Computed values

In experiments on Ba2C6MgN6O6 (R-3), the volume is 11.37 Å³/atom (153 K, diffraction). Within r²SCAN, Ba₂C₆MgN₆O₆ (R3̄) is found to have a mean atomic volume of 11.4 Å³ per atom.

Within r²SCAN, Sc2Mo3O12 (Pbcn) is found to have a mean atomic volume of 18.2 Å³ per atom.

K4Ti2(PO4)F9 (P21/c) was studied in r²SCAN, where its ΔHf equals -3.28 eV per atom.

ErIr₂Sc (Fm3̄m) was studied in r²SCAN, where its theoretical density equals 13.84 g/cm³, its E_hull (compound itself excluded from the hull) equals 38 meV per atom and its N(EF) equals 0.31 per eV per atom.

the TaC/HfO₂(2.5 nm)/SiO₂(0.5 nm) MOS structure whose oxygen plane contains 3 C was studied in Tsu-Esaki tunnelling with the PBEsol/HSE06 barrier and PBEsol band mass, where its decimal logarithm of the gate-oxide leakage current density equals -6.39 A/cm².

Sc₂Se₄Sr (Pnma) was studied in r2SCAN+rVV10, where its mean atomic volume equals 24.8 Å³ per atom.

Lu2Zr3Pt3 (Ama2) was studied in r²SCAN, where its magnetization M equals 0.00 Bohr magnetons per atom.

Within r²SCAN, InNiSn (R3̄m) is found to have a theoretical density of 8.27 g/cm³, an E_hull (compound itself excluded from the hull) of 5 meV per atom, a cohesive energy of 3.63 eV per atom and a N(EF) of 0.35 per eV per atom.

the cation-first Si₅Ge₃/GaIn₃As₄ interface with GaIn₃As₄ under −1.2% strain was studied in VASP (PBE) (remark: positive if it keeps its carrier in the second material), where its valence-band offset ΔEv equals -0.312 eV and its conduction-band discontinuity ΔEC equals 0.414 eV.

Au₃In on Ag(111) at 250 °C and 1 Pa was studied in RPBE (remark: counted from water less hydrogen), where its energy of oxygen in the adsorbed state equals 2.00 eV.

Within r²SCAN, the (110) surface plane of AlOs₂Zr (Fm3̄m) is found to have a vacuum work function of 4.62 eV.

Within PBE, H in W containing 20 ppm Zr at 265 °C is found to have a migration energy barrier of 0.159 eV and a binding energy to the trapping centre of 0.268 eV.